Computed values

We ran r2SCAN+rVV10 on Mo [Im-3m] and found that its volume is 15.6 A^3/atom. Measurements on Mo (Im-3m) find a volume of 15.57 Å³/atom (diffraction).

We ran PET-OMat-S (machine-learned potential) on TiSiO$_{4}$ [P$\bar{3}$m1] (under 8 GPa) and found that its volume is 19.3 A^3/atom.

We ran SevenNet-l3i5+D3(BJ) (machine-learned potential) on Sc$_{5}$GaN$_{6}$ [P2/m] and found that its volume is 11.0 A^3/atom.

When Pd8In3Bi [P-6m2] is calculated with DFT (PBE), the volume is 17.7 A^3/atom.

We ran MACE-MPA-0 (machine-learned potential) on FeCo$_{7}$ [Fmmm] (-3% (010) biaxial strain) and found that its volume is 10.8 A^3/atom.

When NbRh [Pmma] is calculated with DFT (PBE), the volume is 16.1 A^3/atom. In experiments on it, the volume is 15.25 Å³/atom (diffraction).

We ran DFT (PBE) on PdIn2 [R3m] and found that its volume is 21.4 A^3/atom.

When Sr$_{2}$ZrSnO$_{6}$ [Fm$\bar{3}$m] is calculated with DFT (PBEsol), the volume is 13.7 A^3/atom.

When BaNi$_{2}$As$_{2}$ [C2/m] (+0.8% (001) biaxial strain) is calculated with DFT (PBEsol), the volume is 19.5 A^3/atom.

When Al2Ru [Fm-3m] is calculated with optB86b-vdW, the volume is 16.6 A^3/atom.

We ran DFT-LDA on NbPtS4 [P2/m] and found that its volume is 18.3 A^3/atom.

When Zn2Cd4SeTe5 [Pmm2] (+0.8% biaxial strain in the (010) plane) is calculated with Stillinger-Weber (force field), the volume is 31.3 A^3/atom.

We ran MACE-MPA-0 (machine-learned potential) on Bi$_{2}$O$_{2}$Se [I4/mmm] and found that its volume is 19.1 A^3/atom. Measurements on Bi2O2Se (I4/mmm) find a volume of 18.49 Å³/atom (diffraction).

When CdSnSSe [R3m] is calculated with DFT (PBE), the volume is 24.3 A^3/atom.

When Cu$_{2}$InGaO$_{4}$ [Pmma] (under uniaxial strain of +3% in the [001] direction) is calculated with DFT (PBE), the volume is 13.1 A^3/atom.

When TiMoCoAl$_{5}$ [P4/mmm] is calculated with DFT-LDA, the volume is 14.0 A^3/atom.

We ran DFT (PBEsol) on ε-TiH$_{2}$ [I4/mmm] and found that its volume is 7.0 A^3/atom. Measurements on it find a volume of 7.25 Å³/atom (diffraction).

We ran r2SCAN meta-GGA on YCuTi$_{2}$O$_{6}$ [Pmn2$_{1}$] and found that its volume is 11.0 A^3/atom.

When Ca$_{3}$PbF$_{8}$ [Cmmm] (-3% (001) biaxial strain) is calculated with DFT (PBE), the volume is 14.5 A^3/atom.

We ran PBE+D3(BJ) on WMoSe$_{4}$ [P$\bar{6}$m2] (under uniaxial strain of -1.5% in the [0001] direction) and found that its volume is 19.5 A^3/atom.

When Zn$_{7}$S$_{4}$Se$_{3}$ [R3m] (+0.8% (0001) biaxial strain) is calculated with Stillinger-Weber (force field), the volume is 21.3 A^3/atom.

When SrPbNb$_{2}$O$_{6}$ [P4/mmm] is calculated with optB88-vdW, the volume is 13.6 A^3/atom.

When NiAs-type TiS (under uniaxial strain of +1.6% in the [0001] direction) is calculated with PET-OMat-S (machine-learned potential), the volume is 14.9 A^3/atom. In the lab, unstrained TiS (P63/mmc) shows a volume of 15.18 Å³/atom (diffraction).

We ran CHGNet 0.3.0 (machine-learned potential) on ScNi$_{2}$Si$_{2}$ [I4/mmm] and found that its volume is 13.9 A^3/atom.